Calculated properties

orthorhombic samarium bismuth tungsten oxide (SmBiW2O9) (space group Pnma) by revPBE+D3 -> a-axis lattice constant 32.584 Å, b-axis length 5.693 Å, length of lattice vector c 4.016 Å [measured: a = 32.38, b = 5.664, c = 3.996 Å (293 K, diffraction, on the paper's own axes)]
chalcopyrite CuInSe2 (space group I-42d) by HSEsol -> computed Eg 0.80 eV [measured: band gap 1.01 eV (chalcopyrite, 300 K)]